Computed values

Compound	Symmetry	System	Method	Remark	Result	lab value
trigonal BaHfV₂O₈	#164	-	DFT-LDA	-	bulk modulus B 79 GPa	-
RbNaS	P4/nmm	-1% uniaxial strain along [001]	DFT (r2SCAN)	-	calculated electronic band gap 3.00 eV	-
Tl2AgRhH6	P-3m1	-	PET-OMAD-S (machine-learned potential)	-	V/N 13.3 Å^3/atom	-
NiAs-type IrSn	-	-	DFT-LDA	without LO-TO splitting	highest-frequency Γ mode without LO–TO splitting 179 cm^-1	-
tetragonal CrRh	#123	-	DFT (PBEsol)	-	V/N 12.4 Å^3/atom	-
orthorhombic Cd₂Hg₂SSeTe₂	#35	-	Stillinger-Weber (force field)	-	V/N 29.9 Å^3/atom	-
trigonal AlBNP	#156	-1% uniaxial strain parallel to [11̄00]	DFT (r2SCAN)	-	calculated electronic band gap 1.49 eV	-
Ca3YLu2Ir6	Cmmm	-	hybrid DFT (HSE06)	-	density of states N(E) averaged over approximately EF ± 0.4 eV 0.309 states/eV per atom; modulus of rigidity (Hill average) 55.77 GPa; Hill-averaged Young's modulus 143.4 GPa; polycrystalline Poisson's ratio ν (Hill average) 0.286; polycrystalline P-wave velocity 3.890 km s⁻¹; transverse wave speed cT in a polycrystalline solid 2.130 km s⁻¹	-
rhombohedral Zn₄S₃Te	#160	-	DFT (r2SCAN)	-	frequency of the lowest Γ-point optical mode (negative values denote imaginary frequencies) 42.04 cm^-1	-
hexagonal CaTe	#194	at a pressure of 1.5 GPa	DFT (r2SCAN)	-	V/N 31.7 Å^3/atom	CaTe (Fm-3m) at ambient pressure: volume 31.93 Å³/atom (diffraction)
trigonal HfZr₂O₆	#162	-	mBJ	-	harmonic average of the effective mass of holes over crystal directions 1.408 m₀	-
monoclinic PdAg₄Sn	#12	-	DFT (r2SCAN)	-	formation energy -0.07 eV/atom	-
wolframite-type NiMoO4	P2/c	+2% biaxial strain in the (010) plane	r²SCAN+rVV10	not the ground state	largest on-site spin moment 1.679 μB	unstrained NiMoO4 (C2/m): ordered moment 1.45 μB (for Ni, 1.5 K, neutron powder diffraction)
ScAl2N3	P-6m2	+1.5% uniaxial strain along [1-100], other dimensions held	DFT (PBEsol)	-	elastic strain energy 1.995 meV atom⁻¹; σ (uniaxial, tension positive) 4.060 GPa	-
Sr2As	I4/mmm	-	DFT (r2SCAN)	-	calculated electronic band gap 0.00 eV	-
hexagonal La₃CuSnSe₇	#173	-4.5% uniaxial strain parallel to [112̄0]	RS-DDH	-	calculated electronic band gap 1.97 eV	-
W4VC5	P-6m2	-	r²SCAN-L	-	density of states N(E) averaged over approximately EF ± 0.2 eV 0.328 states/eV per atom	-
rhombohedral BiInSe₃	#160	at a pressure of 3 GPa	r²SCAN+D3(BJ)	-	a-axis lattice constant 3.991 Å; c 27.55 Å; mass density 7.348 g/cm^3; average nearest-neighbor distance 2.756 Å; ⟨d⟩ from the In site to its 6 NNs 2.766 Å	-
2H beta-GaSe	-	+1% (101̄0) biaxial strain	HSE06+D3	-	calculated smallest direct gap 1.929 eV	unstrained GaSe (P63/mmc): smallest direct gap 1.97 eV (powder, diffuse reflectance)
BeZnTe2	Pmn21	+2.4% uniaxial strain along [001], other dimensions held	DFT (r2SCAN)	-	calculated smallest direct gap 2.401 eV	-
HgSnSbBi	R3m	-	DFT (PBEsol)	-	ΘD (elastic) 110.1 K	-
HfNbIr4Zn2	P4/mmm	-	DFT (PBEsol)	-	bulk modulus B 247 GPa	-
tetragonal Sr₂Mn₂OSe₂F₂	#139	at a pressure of 12 GPa	DFT (r2SCAN)	doubtful: two programs disagree under PBEsol	c 16.92 Å	-
orthorhombic Ti₄Co₃Cu	#47	[100]–[010] shear strain: +1.5%	DFT-LDA	-	net magnetization 0.00 μB per atom	-